Compound & Symmetry & Functional & Mean atomic volume [Å³/atom] & measured \\
\hline
VBaAsO$_{6}$ & P312 & DFT (r2SCAN) & 13.7 & - \\
MgGeO$_{3}$ & C2/m & PET-OMAD-S (machine-learned potential) & 10.9 & MgGeO3 (C2/c): volume = 10.88 Å³/atom (293 K, diffraction) \\